DFT results

Calculations on GeSi4C4Sn (I-4) (uniaxially strained by +1.5% along [001]) with HSE06 yield a calculated direct band gap of 1.784 eV.
Calculations on Cd5ZnSe6 (P3m1) with B3LYP+SOC yield a calculated direct band gap of 1.611 eV.
Calculations on Sc2InGa2N5 (I4mm) (with the lattice vectors of Sc2InAl2N5) with MS1 yield a calculated direct band gap of 1.078 eV.
With r²SCAN+D3(BJ), we obtain for GaTe (R-3m) (+1.5% uniaxial strain along [11-20]) a calculated direct band gap of 0.784 eV. Measurements on GaTe (P63/mmc) find a smallest direct gap of 1.45 eV (film, optical transmission).
With r²SCAN, we obtain for In3Al2AsSb4 (R3m) (-1.5% biaxial strain in the (0001) plane, other dimensions held) (remark: doubtful: the gap is so narrow that the bands may be crossed or inverted) a calculated direct band gap of 0.045 eV.
With LDA, we obtain for Cs2HgGeSe4 (I-42m) (uniaxially strained by -3.6% along [110]) a calculated direct band gap of 1.551 eV.
With HSE06, we obtain for Be2PN3 (Cmc2_1) (uniaxially strained by +0.75% along [001]) a calculated direct band gap of 6.498 eV.
Calculations on Ba2LaTaO6 (C2/m) ((001) in-plane biaxial strain of -2%) with MN12-SX yield a calculated direct band gap of 5.328 eV.
Calculations on BeZn3S4 (P-43m) with DD-RSH-CAM yield a calculated direct band gap of 4.681 eV.
Calculations on Na2TlInCl4 (P2/m) (with the lattice vectors of Na2TlInBr4) with r²SCAN yield a calculated direct band gap of 3.577 eV.
With HSE06, we obtain for lanthanum fluorosulfide (P6_3/mmc) a calculated direct band gap of 2.878 eV. Experiment gives LaSF (tetragonal, PbFCl type, P4/nmm) an optical gap of 3.0 eV (diffuse reflectance).
With HSE06, we obtain for BaSrSeSO8 (P3m1) a calculated direct band gap of 6.212 eV.